DFT results

Task: estimate the r2SCAN result for Rh3Co5 (P2/m).
Answer: V/N 12 Å3/atom

Task: estimate the r²SCAN+rVV10 result for AuHgS (C2/m).
Answer: theoretical Eg 1.0 eV

Q: What does HSE06 give for Ga-site Ti (site 1 of 2) in hexagonal gallium(III) sulfide (P61) (1 out of 12)?
A: The ΔE_sub is -1.4 eV.

Task: estimate the HSEsol result for ordered Mg0.5Cd0.5S (Cm).
Answer: theoretical Eg 3.0 eV

Task: estimate the r²SCAN+SOC result for neutral P at an interstitial site in ZrNiSi (Pnma) (24-atom supercell).
Answer: average DOS within approximately ±0.4 eV of the Fermi level 0.461 states/eV per atom

Q: What does r2SCAN give for cubic perovskite lanthanum aluminate?
A: The V/N is 11 Å3/atom.
When it is measured, the volume is 11.11 Å³/atom (diffraction).

Task: estimate the r2SCAN result for S-site N (site 4 of 4) in K4PdP2S8 (P-1) (1 out of 16).
Answer: M_tot per cell 1 Bohr magnetons and max. atomic spin moment ms 0.457 Bohr magnetons

Q: What does SOGGA give for CaIrFeGe2 (I-4m2)?
A: The net magnetization is 0.2 μB per atom.

Task: estimate the r²SCAN+D3(BJ)-ATM result for the (110) ferroelectric orthorhombic zirconia surface (t_film = 10.9 Å).
Answer: γ_surf 1.8 J m⁻²
In experiments on ZrO2 (monoclinic, P21/c), the mean surface energy is 2.9 J/m² (surface enthalpy, hydrated surface, averaged over facets, calorimetry on nanoparticles).

Task: estimate the r2SCAN result for Cs2K2CdAs2 (R-3m).
Answer: B0 14 GPa

Q: What does PET-MAD-S 1.6 (machine-learned potential) give for Mg2AuAl (Fmmm)?
A: The enthalpy of mixing ΔH_mix from the I4/mmm end members Mg3Al and Au3Al is -243.4 meV/atom.

Task: estimate the PBEsol result for the (001) AgBS2 surface (C2/c) (t_film = 11.6 Å).
Answer: EA 4.1 eV

Q: What does r²SCAN+D3(BJ) give for ordered K0.5Rb0.5CdF3 (Fm-3m)?
A: The V/N is 17 Å3/atom.

Q: What does mTASK give for an isolated sheet of Ge2Bi2S5 (P-3m1) (thickness 1 layer)?
A: The EA is 4.3 eV.

Q: What does HSE06 give for the (010) surface of Ag3Cd2BiO6 (C2/m) (5.1 Å film) (remark: doubtful: this k-mesh is coarse for a metal)?
A: The valence band maximum below the vacuum level is 5.7 eV.

Q: What does r²SCAN+rVV10 give for Si-site Cu (site 2 of 3) in Fe11Si5 (Pm-3m) (1 out of 10) (remark: doubtful: the cells may be in different spin or electronic states, so their differences needn't come from the stated change)?
A: The electron spin polarization in an energy window around EF is -34.66 % and the M_tot per cell is 43.61 Bohr magnetons.

Q: What does HSE06 give for the neutral Si vacancy (site 5 of 7) in Ge2Si7C (R3m) (30-atom supercell, referenced to the pure elements) (remark: doubtful: it includes the strain energy of another functional's geometry)?
A: The formation enthalpy is 1.8 eV.

Task: estimate the BEEF-vdW result for a (100) film of TiMo2Al2 (about 10 Å thick (on the ordered crystal's own axes)).
Answer: vacuum work function 4.4 eV

Q: What does HSE12 give for PtSSe (C2/m)?
A: The theoretical Eg is 0.8 eV.

Task: estimate the r2SCAN result for Mg2Cu3Ga (P63/mmc).
Answer: lattice parameter a 5.052 Å, unit-cell edge length c 7.880 Å, ρ_calc 5.892 g/cc, mean nearest-neighbour distance 2.585 Å and Mg–neighbour distance averaged over the 16 closest atoms 2.947 Å

Task: estimate the HSE06 result for the (110) HfIr5Al4 surface (P4/mmm) (t_film = 6.3 Å).
Answer: theoretical Eg 0.0 eV

Task: estimate the PBEsol result for a neutral P vacancy (site 1 of 3) in In5GaP6 (C2) (36-atom cell) (remark: doubtful: it relaxed to a cell whose proportions differ from the given one's by over 8%).
Answer: M_tot per cell 0.146 Bohr magnetons and max. atomic spin moment ms 0.011 Bohr magnetons

Task: estimate the r2SCAN result for the (010) anti-PbCl2-type rubidium telluride surface (t_film = 5.5 Å).
Answer: valence band maximum below the vacuum level 2.6 eV
In the lab, Rb2Te (phase not stated) shows an ionisation energy of 3.7 eV (photoemission threshold).

Task: estimate the LDA result for the neutral Sb vacancy (site 1 of 2) in ordered AlP0.25As0.25Sb0.5 (R3m) (32-atom supercell) (remark: doubtful: the moment doesn't fit the electron count, so bands are partly filled on this k-mesh).
Answer: M_tot per cell 0.555 Bohr magnetons and max. atomic spin moment ms 0.133 Bohr magnetons